## Mn2 Na3 O6 Sb1 [#12], Zn substituting for Mn (Zn_Mn), 1-in-6 replacement
HSE06 results
calculated largest gap near EF: 2.675 eV
calculated energy separation between the highest filled and lowest empty states: 2.675 eV
M_tot per cell: 5 μB
largest single-site spin moment (m_max): 4.440 μB

## Cu1 Hf1 K1 S3 [#63], neutral missing Cu atom (v_Cu), supercell of 36 atoms
HSE06 results
calculated largest gap near EF: 1.583 eV
calculated energy separation between the highest filled and lowest empty states: 0.000 eV
measured: Cu1 Hf1 K1 S3 (Cmcm): optical gap = 1.7 eV (roughly, at an unstated temperature, by diffuse reflectance, on a powder)

## In2 Mn1 S6 Zr2 [#12], Zn substituting for In (Zn_In), 1-in-6 replacement
HSE06 results
remark: not the ground state
calculated largest gap near EF: 0.309 eV
calculated energy separation between the highest filled and lowest empty states: 0.309 eV
M_tot per cell: 14 μB
largest single-site spin moment (m_max): 4.543 μB

## Cd3 Hg2 Se5 [#8], Te substituting for Se (Te_Se) (site 3 of 5), 1-in-15 replacement
PBE0+SOC results
calculated largest gap near EF: 1.204 eV
calculated energy separation between the highest filled and lowest empty states: 1.204 eV

## Al1 Be1 Ga1 Se4 [#82], Pb substituting for Al (Pb_Al), 1-in-8 replacement
HSE06 results
calculated largest gap near EF: 0.829 eV
calculated energy separation between the highest filled and lowest empty states: 0.268 eV
largest single-site spin moment (m_max): 0.119 μB

## Al3 As6 B1 In2 [#8], neutral missing In atom (v_In) (site 2 of 2), supercell of 36 atoms
LDA results
calculated largest gap near EF: 0.334 eV
calculated energy separation between the highest filled and lowest empty states: 0.000 eV

## Hf2TiGeO8 [P2/m], neutral O vacancy (next to 2 Hf and 1 Ti), 24-atom cell
DD-RSH-CAM results
calculated largest gap near EF: 2.939 eV
calculated energy separation between the highest filled and lowest empty states: 1.849 eV

## ilmenite-type ZnSnO3 [#148]
DD-r²SCANH results
calculated largest gap near EF: 4.369 eV
calculated energy separation between the highest filled and lowest empty states: 4.369 eV
measured: optical gap = 3.7 eV (at an unstated temperature, by optical absorption)

## Ag2 Ra1 Se4 Sn1 [#23], neutral Se-on-Sn antisite defect (Se_Sn), supercell of 32 atoms
HSE06 results
calculated largest gap near EF: 1.163 eV
calculated energy separation between the highest filled and lowest empty states: 1.163 eV

## Cd5 S5 Te1 Zn1 [#8], neutral missing S atom (v_S) (site 5 of 5), supercell of 36 atoms
HSE06 results
calculated largest gap near EF: 1.610 eV
calculated energy separation between the highest filled and lowest empty states: 1.610 eV

## Ag1 Bi2 O6 Ru1 [#146]
HSE06 results
calculated largest gap near EF: 1.486 eV
calculated energy separation between the highest filled and lowest empty states: 1.486 eV
largest single-site spin moment (m_max): 1.745 μB

## Bi2 Cs2 Mg1 Sr1 [#115], Li substituting for Mg (Li_Mg), 1-in-4 replacement
HSE06 results
calculated largest gap near EF: 0.832 eV
calculated energy separation between the highest filled and lowest empty states: 0.000 eV
M_tot per cell: 1 μB
largest single-site spin moment (m_max): 0.126 μB